Task: estimate the TASK result for L21 AlCo2Mn ((001) in-plane biaxial strain of +1.5%).
Answer: net moment 1.27 μB/atom
As measured, AlCo2Mn (Fm-3m) has a net moment of 1 μB/atom (at 4.2 K, by magnetometry, on a polycrystal).

Task: estimate the PBEsol result for zinc-blende MgSe in F-43m.
Answer: volume 26.1 Å³/atom

Task: estimate the EAM (force field) result for Cu2FePd8 in C2/m ((001) in-plane biaxial strain of -2%).
Answer: energy relative to the unstrained cell 8.610 meV/atom and mean in-plane stress, positive in tension -4.939 GPa

Task: estimate the LDA result for BaLaO6SrTa in Cm.
Answer: theoretical band gap 3.62 eV

Q: What does HSE06 give for Cd3PbS2Te2 in Pm?
A: The volume is 31.6 Å³/atom.

Q: What does HSE06 give for Ba3CaGe2O8 in P-3m1?
A: The lattice constant a is 5.911 Å, the lattice constant c is 7.475 Å and the density is 5.325 g/cm³.

Q: What does PBEsol give for Nb2NiPt in P21/m (remark: doubtful)?
A: The density of states within about 0.2 eV of the Fermi level is 0.910 states/eV per atom.

Task: estimate the PBEsol result for Ba2HgMoO6 in Fm-3m.
Answer: bulk modulus 127 GPa